First-principles data

| crystal | space group | system | experiment | functional | calculated max. energy gap near E_F [eV] | calculated energy gap between occupied and unoccupied states [eV] |
|---|---|---|---|---|---|---|
| YNbO₄ | P2/c, No. 13 | neutral V(O) center (4-fold site), 24 atoms per supercell | undoped YNbO4 (C2/c): band gap = 4.4 eV (transmittance) | HSE06@PBE | 3.123 | 1.903 |